- Ga2Ca in P6/mmm, #191, initial symmetry P-3m1: PET-MAD-S 1.6 (machine-learned potential) (remark: doubtful: it relaxed to a cell whose proportions differ from the given one's by over 8%) average volume per atom 22.7 Å3/atom
- KTiPBr in R3m: MACE-MPA-0 (machine-learned potential) average volume per atom 25.1 Å3/atom
- silicon(IV) oxide in I4_1/amd, #141: PET-OMAD-S (machine-learned potential) average volume per atom 8.6 Å3/atom [expt.: SiO2 (P3221): volume = 12.56 Å³/atom (diffraction)]
- GaIn5P2Sb4 in Cm, #8, +2% isotropic strain within the (001) plane: PET-MAD-S 1.6+D3(BJ) (machine-learned potential) average volume per atom 31.0 Å3/atom
- lanthanum copper oxyselenide in P4/nmm, #129, -0.5% isotropic strain within the (110) plane: r2SCAN+D3(BJ) average volume per atom 17.7 Å3/atom [expt.: unstrained LaCuOSe (P4/nmm): volume = 18.19 Å³/atom (diffraction)]
- Ag6AsPS6 in R3, #146, -1.2% uniaxial deformation along [0001]: PET-OMAD-S (machine-learned potential) average volume per atom 20.2 Å3/atom
- BaB2S4 in Cc: PBEsol+D3 average volume per atom 20.1 Å3/atom [expt.: volume = 20.99 Å³/atom (diffraction)]
- Na2Al2SiPb in P4mm, #99: GGA-PBE average volume per atom 23.9 Å3/atom
- tetragonal lead(II) titanate: rev-vdW-DF2 average volume per atom 12.8 Å3/atom [expt.: volume = 12.67 Å³/atom (158 K, diffraction)]
- ordered In0.5Ga1.5O3 in R3, #146, +0.75% uniaxial deformation along [0001]: GFN1-xTB (tight binding) average volume per atom 11.1 Å3/atom
- SnCdAg2Te4 in I-42m, #121, at a pressure of 1 GPa: PET-MAD-S 1.6 (machine-learned potential) average volume per atom 33.3 Å3/atom
- wurtzite magnesium telluride: PET-MAD-S 1.6 (machine-learned potential) average volume per atom 33.8 Å3/atom [expt.: volume = 32.42 Å³/atom (diffraction)]
- ZnNiO2 in Cm, #8: PET-OMat-S (machine-learned potential) (remark: not the ground state) average volume per atom 12.3 Å3/atom
- Zr2Eu2BaS7 in I4/mmm, #139: PBE+U average volume per atom 25.9 Å3/atom
- Y2PtZn in P4/mmm: BLYP average volume per atom 22.7 Å3/atom
- NbTiHf2N4 in Pmmm, #47, -2% isotropic strain within the (100) plane: GGA-PBEsol average volume per atom 10.4 Å3/atom
- CuLaSrO4 in I4mm, #107, -1.5% isotropic strain within the (001) plane: r²SCAN average volume per atom 13.0 Å3/atom
- ordered Mg0.125Zn0.875O in C2/m, #12, +0.5% isotropic strain within the (001) plane: rigid-ion Morse (force field) average volume per atom 9.2 Å3/atom
- MgSn7O8 in R3m, #160: vdW-DF-C09 average volume per atom 18.1 Å3/atom
- MnRb2Te2 in Ibam, #72, -1.5% isotropic strain within the (001) plane: GGA-PBEsol average volume per atom 37.5 Å3/atom [expt.: unstrained MnRb2Te2 (Ibam): volume = 39.08 Å³/atom (diffraction)]
- Ge2SSe in Pmn21: rev-vdW-DF2 average volume per atom 22.3 Å3/atom
- tetragonal rutile tin(IV) oxide, at a pressure of 4.5 GPa: PBEsol+U average volume per atom 11.9 Å3/atom [expt.: SnO2 (P42/mnm) at ambient pressure: volume = 11.97 Å³/atom (diffraction)]
- FeBaO3 in P6_3/mmc, #194: PET-OMat-S (machine-learned potential) average volume per atom 14.0 Å3/atom [expt.: FeBaO3 (R3m): volume = 13.08 Å³/atom (293 K, diffraction)]
- B1 caesium fluoride: revPBE average volume per atom 28.7 Å3/atom [expt.: volume = 27.11 Å³/atom (diffraction)]